DFT results

## orthorhombic AlTaO₄ [Cmmm], under 9 GPa
PET-OMAD-S (machine-learned potential) results
remark: without LO-TO splitting
highest phonon wavenumber at q = 0 (without LO–TO splitting): 875 cm^-1

## wurtzite MgO [P63mc], -3% biaxial strain in the (11-20) plane
MACE-MPA-0 (machine-learned potential) results
remark: without LO-TO splitting
highest phonon wavenumber at q = 0 (without LO–TO splitting): 522 cm^-1
experiment: unstrained MgO (rocksalt, Fm-3m): highest zone-centre phonon = 396 cm⁻¹ (single crystal, 300 K, infrared spectroscopic ellipsometry)

## orthorhombic CdHgPBr [Pmm2], uniaxial strain ε = +0.5% along [010]
MACE-MPA-0 (machine-learned potential) results
remark: without LO-TO splitting
highest phonon wavenumber at q = 0 (without LO–TO splitting): 356 cm^-1

## B2 CoAl [Pm-3m], on the lattice of CoGa
DFT (PBEsol) results
remark: without LO-TO splitting
highest phonon wavenumber at q = 0 (without LO–TO splitting): 330 cm^-1

## tetragonal RuAl₂ [I4/mmm]
MACE-MPA-0 (machine-learned potential) results
remark: without LO-TO splitting
highest phonon wavenumber at q = 0 (without LO–TO splitting): 419 cm^-1

## monoclinic Tl₂SnGeCl₆ [Pm]
SevenNet-0 (machine-learned potential) results
remark: without LO-TO splitting
highest phonon wavenumber at q = 0 (without LO–TO splitting): 288 cm^-1

## wurtzite InP [P6₃mc]
DFT (PBEsol) results
remark: without LO-TO splitting
highest phonon wavenumber at q = 0 (without LO–TO splitting): 329 cm^-1
experiment: InP (zinc blende, F-43m): highest zone-centre phonon = 305 cm⁻¹ (single crystal, 300 K, Raman scattering)

## rhombohedral MgHg₄S₄Se [R3m]
PET-OMat-S (machine-learned potential) results
remark: without LO-TO splitting
highest phonon wavenumber at q = 0 (without LO–TO splitting): 330 cm^-1

## CdZn3S4 [P3m1]
PET-OMat-S (machine-learned potential) results
remark: without LO-TO splitting
highest phonon wavenumber at q = 0 (without LO–TO splitting): 329 cm^-1

## NaZnAs [P4/nmm], +2.25% biaxial strain in the (001) plane
r2SCAN meta-GGA results
remark: without LO-TO splitting
highest phonon wavenumber at q = 0 (without LO–TO splitting): 219 cm^-1

## SiGe [P3m1]
PET-OMat-S (machine-learned potential) results
remark: without LO-TO splitting
highest phonon wavenumber at q = 0 (without LO–TO splitting): 467 cm^-1
experiment: Si0.5Ge0.5 (diamond-type random alloy, Fd-3m): highest zone-centre phonon = 490 cm⁻¹ (film, 300 K, Raman scattering)

## MgCuP [Pnma], +2% biaxial strain in the (100) plane
DFT-LDA results
remark: without LO-TO splitting
highest phonon wavenumber at q = 0 (without LO–TO splitting): 350 cm^-1